| Compound | Space group | Case | measured | Theory | Remark | Result |
|---|---|---|---|---|---|---|
| Nb₂S₅ | I4/mmm | - | - | GGA-PBEsol | - | mean atomic volume 34 Å³/atom |
| ordered Hf₀.₇₅Zr₀.₂₅O₂ | P4̄2m | +0.5% biaxial strain in the (001) plane | - | PET-MAD-S 1.6 (machine-learned potential) | - | strain energy 0.991 meV atom⁻¹; mean biaxial stress (tension positive) 2.888 GPa |
| MgCu₂O₄ | I4₁/a | at 3 GPa | - | GGA-PBE | doubtful | calculated minimum vertical band gap 0.766 eV |
| KAuS | Cmcm | -1.6% uniaxial strain along [001] | unstrained KAuS (Cmcm): volume = 26.89 Å³/atom (diffraction) | GGA-PBEsol | - | mean atomic volume 27 Å³/atom |
| Na3ClI2 | P-3m1 | +1.5% biaxial strain in the (0001) plane | - | HSE06@PBE | - | calculated minimum vertical band gap 4.232 eV |
| Co₂Ir | I4/mmm | - | - | MACE-MPA-0 (machine-learned potential) | not the ground state | minimum optical phonon frequency ω_min at the Γ point (imaginary modes negative) 131.8 cm-1 |
| ordered Ge₀.₂₅Si₀.₇₅ | P3m1 | +2.4% biaxial strain in the (0001) plane | - | PW91 | - | mean atomic volume 22 Å³/atom |
| Mg₅Al | P2/m | - | - | GGA-PBE | - | mean atomic volume 22 Å³/atom |
| Pt₂Cu₃ | P6₃/mmc | - | - | GGA-PBE | - | minimum optical phonon frequency ω_min at the Γ point (imaginary modes negative) 42.81 cm-1 |
| Ti₃NbC₄ | P4̄3m | - | - | LDA | - | mean density of states in a window of roughly ±0.2 eV centred on EF 0.409 states/eV per atom |
| ZrMo₂Nb₂N₅ | Imm2 | - | - | PET-OMat-S (machine-learned potential) | - | mean atomic volume 11 Å³/atom |
| ScGaAlN3 | I4mm | -3% biaxial strain in the (001) plane | - | GGA-PBEsol | - | minimum optical phonon frequency ω_min at the Γ point (imaginary modes negative) 164.3 cm-1 |
| ordered WS₀.₅Se₁.₅ | P3m1 | - | - | GW (G₀W₀@PBE) | doubtful | calculated bandgap energy 1.5 eV |
| BaCuTiO₄ | I4mm | at 2 GPa | - | GGA-PBEsol | - | mean atomic volume 12 Å³/atom |
| CdZnSSe | P3m1 | - | - | r²SCAN | - | minimum optical phonon frequency ω_min at the Γ point (imaginary modes negative) 28.33 cm-1 |
| PtOSe | P3m1 | - | - | GGA-PBE | doubtful: it includes the strain energy of another functional's geometry | ΔHf -0.3 eV/atom |
| ordered Mg₀.₅Cd₀.₂₅Zn₀.₂₅O | Pm | +1% biaxial strain in the (001) plane | - | GGA-PBEsol | - | strain energy 1.097 meV atom⁻¹; mean biaxial stress (tension positive) 1.505 GPa |
| cubic antiperovskite Ca₃NSb | - | on the lattice of Ca3NBi | - | MACE-MPA-0 (machine-learned potential) | - | G_VRH 41.06 GPa; VRH-averaged elastic modulus E 97.33 GPa; C11 99.12 GPa; C12 27.77 GPa; C44 45.09 GPa; ν (Hill average) 0.185 |
| defect chalcopyrite CdAl2S4 | I-4 | -1% biaxial strain in the (110) plane | unstrained CdAl2S4 (tetragonal, I-4): band gap = 4.2 eV (approximate) | HSE06@PBE | - | calculated minimum vertical band gap 3.996 eV |
| ε-InSe | - | - | band gap = 1.31 eV (4 K, near-band-edge photoluminescence peak) | LDA (VWN) | doubtful: the gap is so narrow that the bands may be crossed or inverted | calculated minimum vertical band gap 0.069 eV |
| AuAgHg2 | Pmm2 | -2.25% biaxial strain in the (001) plane | - | GGA-PBE | - | calculated bandgap energy 0.0 eV |
| CaZnPI | R3m | - | - | GGA-PBE | doubtful | c-axis length 23.52 Å |
| CuInSe2 | - | sheet | - | SCAN | - | ionization potential 5.4 eV |
| ordered Si₀.₃Ge₀.₇ | R3m | - | - | SCAN | - | calculated bandgap energy 0.7 eV |